Simulation summary

When Li2MgBr4 (Cmmm) (+1.6% uniaxial strain along [010]) is calculated with DFT (LDA), the atomic volume is 22 A^3/atom.
We ran MEAM (force field) on Co3 Ti5 (P4/mmm) (at 12 GPa) (remark: doubtful: it relaxed to a cell whose proportions differ from the given one's by over 8%) and found that its atomic volume is 13 A^3/atom.
We ran r²SCAN+D3(BJ) on C5H10N10O2 (P-1) (at 2 GPa) and found that its atomic volume is 9 A^3/atom. In experiments on C5H10N10O2 (P-1) at ambient pressure, the volume is 10.41 Å³/atom (100 K, diffraction).
We ran SOGGA on Co1 Mn2 Pd3 (Cmmm) and found that its atomic volume is 13 A^3/atom.
When Cr3 Ge2 Mo3 (R32) is calculated with DFT-PBEsol, the atomic volume is 13 A^3/atom.
When Ir1 La3 Ni2 Pb3 (P-62m) is calculated with DFT-r2SCAN, the atomic volume is 24 A^3/atom.
When Cd1 Pb4 S3 Se2 (R3m) (+0.75% biaxial strain in the (11-20) plane) is calculated with DFT-r2SCAN, the atomic volume is 27 A^3/atom.
We ran r²SCAN+rVV10+SOC on H8 N2 S2 Si4 (C2/c) and found that its atomic volume is 14 A^3/atom.
When Al2 Ru1 (Cmcm) is calculated with DFT-HSE06, the atomic volume is 14 A^3/atom.
We ran DFT-HSE06 on Ag2 Cu2 Ga1 In1 Sc2 (P-4m2) and found that its atomic volume is 17 A^3/atom.
When Co2 Ni1 W1 (I-4m2) is calculated with SevenNet-l3i5 (machine-learned potential), the atomic volume is 12 A^3/atom.
We ran PET-OMAD-S (machine-learned potential) on In2Al4AsPSb4 (Cm) and found that its atomic volume is 28 A^3/atom.
We ran DFT-PBEsol on Ga8P7Sb (I-42m) (+1.6% biaxial strain in the (001) plane) and found that its atomic volume is 21 A^3/atom.
When Ge2 La1 Pt1 Si1 (I4mm) is calculated with DFT-HSE06, the atomic volume is 19 A^3/atom.
We ran optPBE-vdW on B20 CoGe (P213) (+1.5% biaxial strain in the (111) plane) and found that its atomic volume is 13 A^3/atom.
We ran DFT-PBEsol on Mg4 S7 Sn3 (Imm2) (at 1 GPa) and found that its atomic volume is 20 A^3/atom.
When Ge4 S1 Se1 Te2 (R3m) (R3m order with 40% unlike pairs) is calculated with DFT-PBEsol, the atomic volume is 23 A^3/atom.
When C1 O2 (P4_2/mnm) (at 2 GPa) is calculated with PBEsol+D3(BJ), the atomic volume is 12 A^3/atom. Experimentally, C1 O2 (Pa-3) at ambient pressure has a volume of 14.82 Å³/atom (150 K, diffraction).
When Co3 Ni1 Pt1 (R3m) (+0.75% uniaxial strain along [010]) is calculated with EAM (force field), the atomic volume is 12 A^3/atom.
When Ag3 Cu1 Se2 (R32) is calculated with DFT-r2SCAN, the atomic volume is 21 A^3/atom.
We ran DFT-r2SCAN on As4 Cd1 Cu1 Ge2 (I-4) (-1.2% biaxial strain in the (001) plane) and found that its atomic volume is 23 A^3/atom.
We ran DFT-PBEsol on InSnCu2 (P-6m2) and found that its atomic volume is 18 A^3/atom.
When Au4 Br8 Li3 Na1 (R-3m) (+2.4% biaxial strain in the (0001) plane) is calculated with DFT-HSE06, the atomic volume is 31 A^3/atom.
We ran PET-OMAD-S (machine-learned potential) on Ga5Al3P8 (Amm2) and found that its atomic volume is 20 A^3/atom.
When Au2 Cu1 Pd5 (I4/mmm) (+1.5% uniaxial strain along [100]) is calculated with DFT-r2SCAN, the atomic volume is 15 A^3/atom.
When N1 Nb1 Zr1 (P4/nmm) is calculated with mBEEF, the atomic volume is 14 A^3/atom.
When O7 Ru2 Sr3 (I4/mmm) is calculated with DFT-PBEsol (remark: doubtful: the run may have ended in a false, metastable or unconverged electronic or spin state), the atomic volume is 13 A^3/atom. As measured, it has a volume of 12.96 Å³/atom (diffraction).
We ran DFT-HSE06 on Cd1 Rb2 Sb2 Sr1 (P-4m2) and found that its atomic volume is 39 A^3/atom.
When hexagonal ε-NbN (at 3 GPa) is calculated with PET-OMat-S (machine-learned potential), the atomic volume is 11 A^3/atom. Measurements on NbN (Fm-3m) at ambient pressure find a volume of 10.50 Å³/atom (diffraction).
We ran mBEEF on Au1 Mg1 Y2 (Fm-3m) (+1% biaxial strain in the (111) plane) and found that its atomic volume is 25 A^3/atom.
When Ag3 Pd2 Rh1 (P4/mmm) is calculated with DFT-PBEsol, the atomic volume is 15 A^3/atom.
We ran BLYP on Mg5 Zn1 (Amm2) and found that its atomic volume is 22 A^3/atom.